First-principles data

wolfram, -2% equibiaxial strain in (001)
functional: spline MEAM (force field)
V/N: 15.8 Å³ per atom
measured: unstrained W (Im-3m): volume 15.85 Å³/atom (diffraction)

half-Heusler YNiSb, uniaxially strained by -1.5% along [001]
functional: WC
calculated bandgap: 0.23 eV